compound; symmetry; case; lab value; functional; remark; electron affinity (EA) [eV]
Al6P2As3Sb; Cm, monoclinic; (010) face, slab thickness = 18.2 Å; -; GGA-PBE; -; 3.82
NbN; I41md; (110) surface, 5.1 Å film; -; GGA-PBE; -; 2.85
α-GeSe; Pnma; sheet, 2 layers; GeSe (Pnma): electron affinity = 4.27 eV (ionisation energy less the band gap); LDA; -; 3.71
Li2TaSbO6; R-3, rhombohedral; (11-20) face, slab thickness = 10.4 Å; -; HSE06@PBE; -; 4.46
Al2Si2O7; C2/c; (001) surface, 4.4 Å film; -; HSE06@PBE; -; 2.10
In2TeS; Pmn2_1, orthorhombic; (100) face, slab thickness = 6.3 Å; -; HSE06; doubtful: the step to a band edge, which was taken from another method's bands, may not hold here; 4.69
Cd2ZnTe3; I-4m2, tetragonal; (100) face, slab thickness = 4.6 Å; -; GGA-PBE; -; 3.42
In4Te2SeS; Cm, monoclinic; two-dimensional structure, 1 monolayer; -; LDA; doubtful; 4.31
ScIn2AlN4; -; thin (010)-oriented layer, thickness ≈ 8 Å, indices referred to the ordered cell, Sb substituted for the outermost N; -; PBE+rVV10L; -; 4.42
B3 titanium carbide; -; (110) face, slab thickness = 6.7 Å; -; HSE06; -; 3.14
CdZnS2; P3m1, trigonal; (11-20) face, slab thickness = 3.9 Å; -; PBE0@PBE; -; 2.92
In2AlN3; Cmc2_1, orthorhombic; (100) face, slab thickness = 15.3 Å; -; GGA-PBEsol; -; 4.44